{"compound": "Ba3Sr3S2Se4", "space_group": "C2", "method": "MACE-MPA-0+D3(BJ) (machine-learned potential)", "enthalpy of formation [eV/atom]": -2.15}
{"compound": "Al4GaInP2As4", "space_group": "Cm, No. 8", "system": "ε_biax = +3% in the (100) plane", "method": "r2SCAN meta-GGA", "a [angstrom]": 6.888, "cell parameter along the b axis [angstrom]": 12.39, "unit-cell edge length c [angstrom]": 7.159, "theoretical density [g/cc]": 3.787, "mean distance to the closest neighbouring atom [angstrom]": 2.437, "shortest In–X distance (X in the first shell) [angstrom]": 2.556}
{"compound": "Ag2SbOF5", "space_group": "Imm2, No. 44", "method": "GW (G₀W₀@r2SCAN)", "computed minimum direct band gap [eV]": 4.512}
{"compound": "Pb2SrO2Br2", "space_group": "C2/m, No. 12", "method": "r2SCAN meta-GGA", "average high-frequency dielectric constant": 4.256, "long-wavelength index of refraction (isotropic average)": 2.063}
{"compound": "Sn2Zn3Te5", "space_group": "I-4m2", "method": "r2SCAN meta-GGA", "electron effective mass m* [mₑ]": 0.42}
{"compound": "CdMg3O4", "space_group": "Cmmm, No. 65", "system": "under 10 GPa", "method": "AM05", "atomic volume [Å³/atom]": 9.9}
{"compound": "Pt4PdLa", "space_group": "Cmmm, No. 65", "method": "MVS", "electronic DOS in a window of about ±0.2 eV centered on the Fermi energy [states/eV per atom]": 0.697}
{"compound": "Ba2CN2BrCl", "space_group": "Cm", "method": "SG4", "bulk modulus B [GPa]": 36}
{"compound": "Cd2HgS2Se", "space_group": "R3m, No. 160", "method": "r2SCAN meta-GGA", "electron effective mass m* [mₑ]": 0.07}
{"compound": "NaF", "space_group": "I4/mmm, No. 139", "method": "HISS", "computed minimum direct band gap [eV]": 8.442, "experiment": "NaF (NaCl structure, Fm-3m): band gap = 11.6 eV"}
{"compound": "ScLaO3", "space_group": "R-3, No. 148", "method": "DFT (PBEsol)", "atomic volume [Å³/atom]": 14.1, "experiment": "ScLaO3 (Pnma): volume = 13.31 Å³/atom (diffraction)"}
{"compound": "InRu2Y3", "space_group": "P4/mmm, No. 123", "system": "+2% (110) biaxial strain, out-of-plane dimension fixed", "method": "SevenNet-l3i5 (machine-learned potential)", "energy difference ΔE with respect to the unstrained lattice [meV per atom]": 8.592, "average in-plane stress (tensile positive) [GPa]": 2.899}
{"compound": "NiPt3Co4", "space_group": "C222", "method": "optPBE-vdW", "electronic DOS in a window of about ±0.2 eV centered on the Fermi energy [states/eV per atom]": 1.195, "spin polarisation of the electronic states near the Fermi level [%]": -68.48, "maximum site-projected spin moment [μ_B]": 1.830}
{"compound": "AlInHg2I4", "space_group": "P1, No. 1", "system": "ε_biax = +1.5% in the (001) plane", "method": "DFT-LDA", "atomic volume [Å³/atom]": 35.3}
{"compound": "Ba2Mg3Ag", "space_group": "R-3m", "method": "r2SCAN meta-GGA", "electronic DOS in a window of about ±0.2 eV centered on the Fermi energy [states/eV per atom]": 0.895, "isotropically averaged Drude plasma energy [eV]": 3.187, "bare in-plane plasma frequency ωp,ab [eV]": 3.062, "ωp ∥ c [eV]": 3.422, "direction-averaged ρλ [10⁻¹⁶ Ω m²]": 21.01, "in-plane ρλ product [10⁻¹⁶ Ω m²]": 23.45}
{"compound": "ZnCuPdCa", "space_group": "R3m, No. 160", "method": "vdW-DF", "enthalpy of formation [eV/atom]": -0.48}
{"compound": "CsHS", "space_group": "P2_1/m, No. 11", "system": "ε_biax = -1% in the (010) plane", "method": "DFT (PBEsol)", "atomic volume [Å³/atom]": 29.1}
{"compound": "ZrHfSi", "space_group": "P6_3/mmc, No. 194", "method": "PET-OMat-S (machine-learned potential)", "enthalpy of formation [eV/atom]": -0.53}
{"compound": "Sn2GeSTe2", "space_group": "P3m1, No. 156", "method": "TASK", "electron effective mass m* [mₑ]": 0.21}
{"compound": "HfNbP", "space_group": "P-62m", "method": "HSE12", "electronic DOS in a window of about ±0.2 eV centered on the Fermi energy [states/eV per atom]": 0.707}
{"compound": "SnAgCuSrSSe3", "space_group": "P1, No. 1", "method": "MACE-MPA-0 (machine-learned potential)", "lowest optical-branch frequency at the BZ center (negative for an imaginary mode) [cm-1]": 27.06}
{"compound": "ZnHgSSe", "space_group": "Pmm2, No. 25", "method": "DFT-LDA", "enthalpy of formation [eV/atom]": -0.47}
{"compound": "VPbO2H", "space_group": "P4/mmm, No. 123", "system": "keeping the BaVO2H lattice", "method": "BLYP", "computed E_gap [eV]": 0.00}
{"compound": "GaV2C", "space_group": "P6_3/mmc, No. 194", "system": "uniaxial [11-20] strain of +3.6%", "method": "HSE06 hybrid DFT", "atomic volume [Å³/atom]": 11.8}